Within GGA-PBEsol, Zr2AlN [P63/mmc] is found to have a ρ(300 K) of 23.2 micro-ohm cm.

Within PET-OMAD-S (machine-learned potential), B1 CsF (at 1 GPa) (remark: without LO-TO splitting) is found to have a highest-frequency Γ mode without LO–TO splitting of 127 cm⁻¹. In experiments on CsF (Fm-3m), the highest zone-centre phonon is 127 cm⁻¹ (film, far-infrared transmission).

Within PBE+D3(BJ), C [Fd-3m] (at 3 GPa) is found to have a volume per atom of 5.6 A^3/atom. In the lab, C (Fd-3m) at ambient pressure shows a volume of 5.67 Å³/atom (303 K, diffraction).

rock-salt CaS (at 1 GPa) was studied in PBEsol on HSE06 bands with spin–orbit coupling, where its electron mobility averaged over all directions at 300 K equals 86.72 cm²/(V s) and its p-type carrier mobility at 300 K (orientational average) equals 37.56 cm²/(V s).

TaTiMo [I4mm] was studied in GGA-PBEsol, where its density of states N(E) averaged over approximately EF ± 0.2 eV equals 1.399 states/eV per atom, its Fermi-surface average of vF equals 3.199 10⁵ m/s, its elastic constant C11 equals 286.7 GPa, its elastic constant C12 equals 118.5 GPa, its elastic constant C13 equals 135.7 GPa and its elastic constant C33 equals 260.0 GPa.

RuO2 [P42/mnm] (-1% uniaxial strain along [001]) was studied in GFN1-xTB (tight binding), where its energy relative to the unstrained structure equals 0.971 meV atom⁻¹ and its axial stress under uniaxial loading (tensile positive) equals -2.647 GPa.

rock-salt SnAs [Fm-3m] was studied in GGA-PBE, where its volume per atom equals 24.9 A^3/atom.

Al2PN [P-4m2] was studied in PET-OMAD-S (machine-learned potential), where its bulk elastic modulus equals 123 GPa.

CsCl-type ScRu (+1% biaxial strain in the (001) plane) was studied in GGA-PBEsol, where its calculated VBM–CBM gap equals 0.00 eV.

MgZn2S2Te [P3m1] was studied in GGA-PBE, where its mh* (harmonic average over directions) equals 0.274 mₑ.

TiMo [P21/m] was studied in GGA-PBEsol, where its ρ(300 K) equals 25.2 micro-ohm cm.

Within LDA, ZrTaAl2 [P4/mmm] (remark: doubtful) is found to have a Fermi-surface average of vF of 5.050 10⁵ m/s.

Within r²SCAN, B2 RuSi is found to have a volume per atom of 12.4 A^3/atom.

zinc-blende CdS [F-43m] was studied in GGA-PBE, where its calculated VBM–CBM gap equals 1.03 eV. When CdS (F-43m) is measured, the band gap is 2.42 eV (sphalerite, 298 K).

Within GGA-PBE, rock-salt TiC [Fm-3m] is found to have a volume per atom of 10.2 A^3/atom. Experiment gives it a volume of 10.13 Å³/atom (diffraction).

Within GGA-PBE, TaTiC [R3m] (on the lattice of ZrTiC) is found to have a calculated VBM–CBM gap of 0.00 eV.

Within r²SCAN, CrB-type CaSi (+1.6% biaxial strain in the (001) plane) is found to have a density of states N(E) averaged over approximately EF ± 0.2 eV of 0.381 states/eV per atom, a Fermi-surface average of vF of 3.812 10⁵ m/s, an energy relative to the unstrained structure of 4.476 meV atom⁻¹ and a mean biaxial stress (tension positive) of 1.820 GPa.

cubic CdTe was studied in revTPSS, where its me* equals 0.07 mₑ. Experiment gives it an electron mass of 0.096 m_e (298 K, density-of-states).

Within r²SCAN, NbP [I41md] (at 6 GPa) is found to have a volume per atom of 15.5 A^3/atom.

AlB2-type TiB2 was studied in GGA-PBEsol, where its volume per atom equals 8.4 A^3/atom. Experiment gives it a volume of 8.55 Å³/atom (diffraction).

Within LDA, AlB2-type ScB2 [P6/mmm] is found to have a density of states N(E) averaged over approximately EF ± 0.4 eV of 0.292 states/eV per atom.

Within PET-MAD-S 1.6 (machine-learned potential), AgCuAl2 [P3m1] is found to have a lowest zone-center optical phonon frequency (negative if imaginary) of 75.02 cm⁻¹.

zinc-blende InSb [F-43m] was studied in PET-OMAD-S (machine-learned potential), where its ν (Hill average) equals 0.292, its polycrystalline longitudinal sound velocity equals 3.751 km/s, its transverse sound velocity vt of the polycrystalline aggregate equals 2.032 km/s and its ΘD (elastic) equals 207.2 K. Experimentally, it has a Poisson's ratio of 0.27 (sphalerite), a longitudinal speed of sound of 3.59 km/s (293 K), a transverse speed of sound of 1.91 km/s (293 K) and a Debye temperature of 202 K.

Within GGA-PBE, rock-salt TiN [Fm-3m] (at 1.5 GPa) is found to have a volume per atom of 9.6 A^3/atom. Measurements on TiN (Fm-3m) at ambient pressure find a volume of 9.51 Å³/atom (diffraction).